First-principles data

Compound & Space group & System & Method & Remark & Result & measured \\
\hline
Mn$_{4}$O$_{3}$S & #23 & - & DFT-PBE & - & density 4.42 g cm⁻³; formation energy ΔE$_{cp}$ relative to the most competing phases 24 meV atom⁻¹; crystal binding energy relative to isolated atoms 4.69 eV/atom & - \\
Sr$_{4}$Fe$_{4}$O$_{11}$ & #123 & double counting: following, kelvin: 600 & PBEsol+DMFT at 600 K & - & proportion of states on the magnetic ions at that gap's poorer edge 25 % & - \\
YCrS$_{3}$ & #62 & - & r2SCAN+rVV10 & - & atomic volume 18.8 Å3/atom & - \\
InHf$_{4}$S$_{8}$ & #216 & - & DFT-PBE & - & density 6.00 g cm⁻³; formation energy ΔE$_{cp}$ relative to the most competing phases 102 meV atom⁻¹; crystal binding energy relative to isolated atoms 5.39 eV/atom; density of states at the Fermi level 0.54 per eV per atom & - \\
Y$_{2}$CuO$_{4}$ & #139 & - & DFT-r2SCAN & - & net magnetization 0.00 μB/atom & - \\
Rb$_{3}$MnO$_{4}$ & #11 & - & r2SCAN+U & the magnetic order is undecided & highest magnetic moment on any atom 1.55 μ_B; magnetization 0.15 T; ferromagnetic stabilization energy relative to the lowest competing magnetic order 0.0 meV per magnetic atom & - \\
CuBr & P-43m & - & r2SCAN+D4 & - & atomic volume 20.3 Å3/atom & CuBr (F-43m): volume = 23.03 Å³/atom (diffraction) \\
ScMgRuH$_{6}$ & #216 & - & DFT-r2SCAN & - & formation energy from the elements -0.43 eV/atom & - \\
Ni$_{2}$CrTiO$_{6}$ & #146 & - & DFT-r2SCAN & - & formation energy from the elements -2.11 eV/atom & - \\
CsICl2 & Pa-3 & - & DFT-HSE06 & - & calculated smallest direct band-gap energy E$_{g}$,dir 3.71 eV & - \\
Ba$_{2}$EuNbO$_{6}$ & #12 & - & DFT-r2SCAN & - & density 6.61 g cm⁻³; formation energy ΔE$_{cp}$ relative to the most competing phases -43 meV atom⁻¹; crystal binding energy relative to isolated atoms 6.16 eV/atom & Ba2EuNbO6 (Fm-3m): density = 6.75 g/cm³ \\
GdCl3 & P63/m & - & DFT-PBE & - & density 4.33 g cm⁻³; formation energy ΔE$_{cp}$ relative to the most competing phases 34 meV atom⁻¹; crystal binding energy relative to isolated atoms 4.29 eV/atom & density = 4.52 g/cm³ (hexagonal, 273 K) \\
LaNi$_{2}$Ge$_{2}$ & #139 & spin polarization neglected & DFT-r2SCAN & - & formation energy from the elements -0.70 eV/atom & - \\
Lu$_{2}$Mn$_{3}$Fe & #12 & - & DFT-PBE & - & density 10.10 g cm⁻³; formation energy ΔE$_{cp}$ relative to the most competing phases 15 meV atom⁻¹; crystal binding energy relative to isolated atoms 4.19 eV/atom; density of states at the Fermi level 0.94 per eV per atom & - \\
La$_{2}$SnTe$_{3}$ & #137 & - & r2SCAN with spin-orbit coupling & - & r2SCAN spin splitting at the valence band maximum 0.000 meV; valence-band-edge Rashba constant calculated with r²SCAN 0.00 eV Å; CBM spin splitting (r2SCAN) 0.000 meV; Rashba parameter at the conduction band minimum (r2SCAN) 0.00 eV Å; r2SCAN VBM valley splitting 0.000 meV & - \\
K$_{2}$MnAs & #129 & - & DFT-r2SCAN & - & density 2.21 g cm⁻³; formation energy ΔE$_{cp}$ relative to the most competing phases 45 meV atom⁻¹; crystal binding energy relative to isolated atoms 2.42 eV/atom; density of states at the Fermi level 0.38 per eV per atom & - \\
KCaH$_{3}$ & #62 & - & DFT-r2SCAN & - & atomic volume 17.5 Å3/atom & - \\
NaFeCr$_{2}$O$_{8}$ & #12 & - & DFT-r2SCAN & - & highest magnetic moment on any atom 3.84 μ_B; magnetization 0.00 T; ferromagnetic stabilization energy relative to the lowest competing magnetic order -17 meV per magnetic atom & - \\
ZnMnO$_{2}$ & #33 & - & PBE+U & - & atomic volume 13.1 Å3/atom & - \\
Nb$_{2}$NiOs$_{5}$ & #59 & - & DFT-r2SCAN & - & atomic volume 14.5 Å3/atom & - \\
LiGaH$_{4}$ & #9 & - & DFT-r2SCAN & - & net magnetization 0.00 μB/atom & - \\
Sr2TiReO6 & P4/m & - & r2SCAN+U & - & density 6.86 g cm⁻³; formation energy ΔE$_{cp}$ relative to the most competing phases 14 meV atom⁻¹ & - \\
LiNiCoF5 & C2/c & - & r2SCAN+U & - & net magnetization 0.00 μB/atom & - \\
BaAlNpN3 & Cmcm & - & DFT-r2SCAN & - & net magnetization 0.00 μB/atom & - \\
LuZrFe$_{4}$ & #216 & - & DFT-r2SCAN & - & atomic volume 15.2 Å3/atom & - \\
Ho4OsAg3 & Im-3m & - & DFT-r2SCAN & 4f moments left out & net magnetization 0.00 μB/atom & - \\
Th$_{2}$Ni$_{17}$ & #166 & - & DFT-r2SCAN & - & density 10.19 g cm⁻³; formation energy ΔE$_{cp}$ relative to the most competing phases 22 meV atom⁻¹; crystal binding energy relative to isolated atoms 5.00 eV/atom; density of states at the Fermi level 1.13 per eV per atom & - \\
Ca$_{5}$Mn$_{2}$O$_{7}$ & #166 & - & DFT-HSE06 & - & spin-alignment-induced bandgap narrowing in HSE06 1.03 eV; E$_{g}$ (HSE06, FM) 2.85 eV & - \\
MgMn$_{2}$Bi$_{2}$ & #134 & - & r2SCAN+rVV10 & - & formation energy from the elements 0.09 eV/atom & - \\
BaZrF$_{6}$ & #166 & - & DFT-HSE06 & - & calculated smallest direct band-gap energy E$_{g}$,dir 8.79 eV & - \\
LiSi & #215 & - & r2SCAN+rVV10 & - & calculated E$_{gap}$ 0.00 eV & - \\
YPaPt2 & Pmmn & - & DFT-r2SCAN & - & atomic volume 22.3 Å3/atom & - \\